DFT results

compound, symmetry, functional, result, observed
Au2 Br1 Rb3, "Cmmm, no. 65", r2SCAN, volume 39.1 Å³ per atom, -
B2 Co3 O6, "C2/m, no. 12", "the learned potential PET-OMATPES, at its own relaxed structure and not DFT's", "volume in a learned potential, at its own relaxed structure 9.52 Å³ per atom; formation energy in a learned potential, at its own relaxed structures -1.698 eV per atom; energy above rivals in a learned potential, at its own relaxed structures 128 meV per atom", B2 Co3 O6 (Pnnm): volume = 9.49 Å³/atom (diffraction)
Co2 Na2 Se5 Sn1, "C2, no. 5", BEEF-vdW, largest atomic moment 2.08 μB; magnetisation 0.00 T; lead of parallel spins over the best other order -108 meV per magnetic atom, -
K1 Li2 Nb1 O4, "P6₃cm, no. 185", r2SCANh, computed least direct gap 5.88 eV; density 3.02 g/cm³; energy above competing phases 58 meV/atom, -
double perovskite Ba₂TmNbO₆, -, PBE, density 6.96 g/cm³; energy above competing phases -46 meV/atom, -
Hf2 In1 Pd2 Sb1, "I4̄2d, no. 122", PBE, density 10.36 g/cm³; energy above competing phases -4 meV/atom; cohesive energy 4.84 eV/atom, -
KLiFeS2, Cm, r2SCAN, density 2.72 g/cm³; energy above competing phases 8 meV/atom; cohesive energy 3.77 eV/atom, -
BaSr(O2)2, I-42d, HSE06, computed least direct gap 4.79 eV, -